Q: What does optB88-vdW give for ordered W0.5Mo0.5Te2 (P-6m2) ((0001)-plane biaxial strain: +1%)?
A: The computed smallest direct gap is 0.722 eV.

Task: estimate the PET-OMat-S (machine-learned potential) result for MgZn2O3 (Cm) ((001)-plane biaxial strain: -0.8%).
Answer: energy relative to the unstrained cell 0.996 meV/atom and mean in-plane stress, positive in tension -1.611 GPa

Q: What does GFN1-xTB (tight binding) give for ordered Ge0.6Si0.4 (R3m) ((100)-plane biaxial strain: -1.5%)?
A: The energy relative to the unstrained cell is 5.045 meV/atom and the mean in-plane stress, positive in tension is -2.350 GPa.

Task: estimate the DFT-PBE result for monoclinic Ni4B3.
Answer: volume 8.6 Å³ per atom
In the lab, Ni4B3 (C2/c) shows a volume of 8.52 Å³/atom (diffraction).

Task: estimate the PET-OMAD-S+D3(BJ) (machine-learned potential) result for InHF2 (P4/mmm) (-2.4% biaxial strain in the (001) plane).
Answer: energy relative to the unstrained cell 16.34 meV/atom and mean in-plane stress, positive in tension -7.164 GPa

Q: What does SCAN give for chromium diiodide (P21)?
A: The mean electron mass is 1.27 electron masses.

Task: estimate the LDA (VWN) result for Fe13Mn3 (P4/mmm) ((001)-plane biaxial strain: +1.5%).
Answer: net moment 1.86 μB per atom

Q: What does DFT-PBE give for Li3NbS4 (P-43m)?
A: The Poisson's ratio (Hill average) is 0.258, the longitudinal speed of sound in a polycrystal is 3.509 km/s, the transverse speed of sound in a polycrystal is 2.003 km/s and the elastic Debye temperature is 218.8 K.